Computed values

Ni7Au2 (P-31m) by MACE-MPA-0 (machine-learned potential) => bulk modulus K 173 GPa
trigonal Zn5HgSe3Te3 (P3m1) by r2SCAN => calculated energy band gap 0.73 eV
Sn2HgBi2 (I4/mmm) by PBEsol => density of states within about 0.2 eV of the Fermi energy 0.334 states/eV per atom
MnAu2Ag6 (P-1) by PBEsol => heat of formation 0.02 eV/atom
orthorhombic Mn3Zn11 (Immm), -3% biaxial strain in the (001) plane by PBEsol => average volume per atom 13.4 Å^3/atom
orthorhombic Fe3In2B2 (Cmmm), spins alternating (100) planes by PBEsol => density of states within about 0.4 eV of the Fermi energy 0.783 states/eV per atom, maximum spin magnetic moment on a single atom 2.208 Bohr magnetons, energy relative to the ferromagnetically initialized state 13.84 meV per Fe atom
ZnGaAlS4 (I-4), at 2 GPa by optB88-vdW => reciprocal of the direction-averaged inverse hole effective mass 0.758 m₀
triclinic MgIn7La4Pt2Li2 (P1) by BEEF-vdW => calculated energy band gap 0.00 eV
tetragonal HfNi2Si2 (I4/mmm), +0.75% uniaxial strain along [100] by LAK => density of states within about 0.2 eV of the Fermi energy 0.487 states/eV per atom
Na2SiSe3 (Cmc21), +1% biaxial strain in the (001) plane by BLYP => reciprocal of the direction-averaged inverse hole effective mass 1.064 m₀
tetragonal ZrPtO4 (I4_1md) by PBEsol (remark: doubtful) => low-frequency dielectric constant 22.2
monoclinic AuAgC4P4 (P2/c) by HSE06 => calculated energy band gap 1.89 eV
monoclinic NbW2S6 (Cm), on the lattice of NbW2Se6 by optB88-vdW => calculated energy band gap 0.00 eV
orthorhombic Co3Ni3Ru2 (Pmmm) by r2SCAN => density of states within about 0.2 eV of the Fermi energy 0.811 states/eV per atom, electron spin polarization in an energy window around E_F -25.79 %, maximum spin magnetic moment on a single atom 1.928 Bohr magnetons
chalcopyrite copper gallium telluride, -0.5% uniaxial strain along [110] by GW (G0W0 from PBE) => calculated minimum vertical band gap 0.980 eV [lab value: unstrained CuGaTe2 (chalcopyrite, I-42d): band gap 1.23 eV]
Sc6S2OSe6 (Imm2) by PBEsol => average volume per atom 29.3 Å^3/atom
tetragonal Ni3Al2 (P4/mbm), at 6 GPa by r2SCAN => lattice parameter along the a axis 6.598 Å, length of lattice vector c 2.658 Å, calculated density 6.603 g/cm^3, average distance from each atom to its closest neighbor 2.349 Å, Al-site bond distance averaged over the first neighbor shell 2.310 Å
monoclinic V5Se2S2 (C2/m), +2.4% biaxial strain in the (001) plane by PBEsol => average volume per atom 14.8 Å^3/atom
orthorhombic RuCo2CuRh2Al6 (Pmm2) by HSEsol => calculated energy band gap 0.00 eV
In2AlN3 (P3m1), +0.5% uniaxial strain along [0001] by PBEsol => reciprocal of the direction-averaged inverse hole effective mass 0.207 m₀, strain energy E_s 0.211 meV per atom, applied uniaxial stress (σ > 0 for tension) 1.219 GPa
SnHg3STe3 (P3m1), on the lattice of SnCd3STe3 by WC => density of states within about 0.2 eV of the Fermi energy 0.061 states/eV per atom
monoclinic La4RuAg2 (C2/m), at 6 GPa by r2SCAN => average volume per atom 24.4 Å^3/atom
cubic Sr3CaSe4 (Pm-3m), +3.38% shear strain between [110] and [001] by HSE06@PBE => calculated energy band gap 3.01 eV
tetragonal LaTa2Ge2 (I4/mmm), +0.75% biaxial strain in the (100) plane by r2SCAN => average volume per atom 20.8 Å^3/atom
monoclinic Rh4NiAgAl6 (C2/m) by PBEsol => Debye temperature (elastic) 392.5 K
tetragonal Ba4Mg4AlGa3 (I4mm) by r2SCAN => heat of formation -0.32 eV/atom
hexagonal CdMoN2 (P6_3mc) by LDA => heat of formation -0.42 eV/atom
MoCo3 (P4/mmm) by MACE-MPA-0 (machine-learned potential) => heat of formation 0.08 eV/atom [lab value: MoCo3 (P63/mmc): formation enthalpy -21.2 kJ/mol, or -0.05493 eV/atom (298 K, solid-electrolyte emf data)]
trigonal Pb6Se5Te (P-3m1) by r2SCAN => lattice parameter along the a axis 4.411 Å, length of lattice vector c 21.61 Å, calculated density 8.051 g/cm^3, average distance from each atom to its closest neighbor 3.107 Å
tetragonal YAlO2S (P4mm) by r2SCAN => photon energy at which the absorption coefficient reaches 10 μm⁻¹ 4.964 eV, R(589 nm) 13.55 %, n at 589 nm 2.165, 589 nm extinction coefficient 0.000, n at 193 nm 2.579, 193 nm extinction coefficient 1.224
orthorhombic W4Ru2CoCu (Amm2), -2% uniaxial strain along [001] by r2SCAN => lattice parameter along the a axis 2.766 Å, b 5.431 Å, length of lattice vector c 14.93 Å, calculated density 15.69 g/cm^3, average distance from each atom to its closest neighbor 2.669 Å, shortest Ru–X distance (X in the first shell) 2.666 Å
orthorhombic MnFe3PtNi3 (Imm2), -1% biaxial strain in the (001) plane by vdW-DF2 => magnetic moment per atom 1.55 μB per atom